Calculated properties

With PBEsol, we obtain for Rb4CdZnSn2 (C2/m) a computed lowest direct bandgap of 0.425 eV.
With GFN1-xTB (tight binding), we obtain for B<sub>4</sub>N<sub>3</sub>As (Amm2) a computed lowest direct bandgap of 1.492 eV.
Calculations on AgTaF6 (P42/mcm) with r2SCAN0+SOC yield a computed lowest direct bandgap of 6.579 eV.
With GW (G0W0 from HSE06), we obtain for ScBN<sub>2</sub> (P3m1) a computed lowest direct bandgap of 3.431 eV.
Calculations on Mg<sub>2</sub>BeZn<sub>2</sub>Te<sub>5</sub> (I-4m2) (-0.8% axial strain in the [110] direction) with HSE06 (remark: doubtful: the cell may not be fully relaxed) yield a computed lowest direct bandgap of 2.744 eV, a strain energy of 0.289 meV/atom and a longitudinal stress in uniaxial tension (+) or compression (−) of -0.392 GPa.
Calculations on Rb2BaCd2Se4 (C2/m) with B3LYP yield a computed lowest direct bandgap of 2.547 eV.
Measurements on unstrained Y2SiO5 (C2/c) find an optical gap of 6.69 eV (8 K). Calculations on X2-Y2SiO5 (C2/c) (+2% biaxial strain in the (001) plane, other dimensions held) with PBEsol yield a computed lowest direct bandgap of 4.678 eV.
Calculations on C<sub>6</sub>H<sub>4</sub>BCl<sub>3</sub>N<sub>2</sub>Se (C2/m) (at a pressure of 1.5 GPa) with r2SCAN+D3(BJ) yield a computed lowest direct bandgap of 1.618 eV.